Task: estimate the HSE result for a neutral palladium vacancy (V(Pd)) (site 2 of 4) in Y2ZrPd9 (space group P4/mmm) (pure-element reservoirs, 24-atom supercell) (remark: doubtful: it includes the strain energy of another functional's geometry).
Answer: defect formation energy 1.8 eV

Q: What does r²SCAN give for Sc6As4SeS (space group C2)?
A: The V/N is 20 Å³ per atom.

Task: estimate the GGA-PBEsol result for a substitutional gallium impurity at the iron site (Ga(Fe)) (next to 6 Fe, 2 Ni and 4 Pt) in Fe3Pt2Ni3 (space group P4mm) (1-in-12 replacement).
Answer: a-axis lattice constant 3.632 Å, lattice parameter c 7.348 Å, average nearest-neighbor distance at the 12-coordinate dopant site 2.619 Å and volume change per atom 0.521 %

Q: What does LDA give for KCrS2 (space group P-3m1)?
A: The net spin moment is 0.8 μB/atom.

Task: estimate the HSE result for the (001) surface plane of Ca2MnN3 (space group P-1) (11.5 Å slab) (remark: doubtful).
Answer: E_vac − E_CBM 3.2 eV

Task: estimate the HSE result for a neutral Zn-on-Cd antisite (next to 4 Se) in CdZnSSe (space group P3m1) (48-atom cell).
Answer: theoretical largest gap near EF 1.729 eV and theoretical highest occupied to lowest unoccupied eigenvalue gap 1.729 eV
Experimentally, Cd0.5Zn0.5S0.5Se0.5 (wurtzite, P63mc) has a band gap of 2.43 eV (film, 300 K, optical transmission).

Q: What does r2SCAN+D3(BJ) give for a neutral oxygen vacancy (V(O)) (site 1 of 4) in Sc3GaO6 (space group Cmc2_1) (pure-element reservoirs, 40-atom supercell)?
A: The defect formation energy is 5.0 eV.

Task: estimate the GGA-PBEsol result for CoNi2RuCu3 (space group Imm2).
Answer: net spin moment 0.4 μB/atom

Task: estimate the GGA-PBEsol result for a neutral boron-on-iron antisite defect (B(Fe)) in FeAl2B2 (space group P4/mbm) (40 atoms/cell).
Answer: DOS within ~0.4 eV of EF 0.343 states/eV per atom, spin polarization around the Fermi energy 0.74 % and maximum site-projected spin moment 0.413 μB

Task: estimate the HSE result for the (11-20) surface plane of ThCd2 (space group P6/mmm) (5.0 Å slab) (remark: doubtful).
Answer: DOS within ~0.2 eV of EF 0.903 states/eV per atom

Task: estimate the vdW-DF2 result for the (110) surface plane of AgCu9 (space group P4/mmm) (7.3 Å slab).
Answer: work function φ 4.9 eV

Q: What does vdW-DF give for a substitutional phosphorus impurity at the oxygen site (P(O)) (site 1 of 3) in Ba2Hf3O8 (space group C2/m) (1-in-16 replacement) (remark: doubtful: it includes the strain energy of another functional's geometry)?
A: The substitutional energy is 6.5 eV.

Task: estimate the GGA-PBEsol result for the (110) surface plane of BaPtPdAl2 (space group Cmme) (6.7 Å slab).
Answer: work function φ 3.4 eV

Task: estimate the r²SCAN result for a neutral lithium interstitial (Li(i)) in ScAuO3 (space group Cmmm) (30 atoms/cell).
Answer: total spin magnetic moment of the cell 1 μB and maximum site-projected spin moment 0.486 μB

Q: What does HSE give for SnSiO4 (space group F-43m) (remark: doubtful: the cell isn't fully relaxed)?
A: The electron effective mass is 0.50 mₑ.

Q: What does r2SCAN+D3(BJ) give for a neutral yttrium interstitial (Y(i)) in Y4AsSe3 (space group Pm-3m) (pure-element reservoirs, 32-atom supercell)?
A: The defect formation energy is 6.2 eV.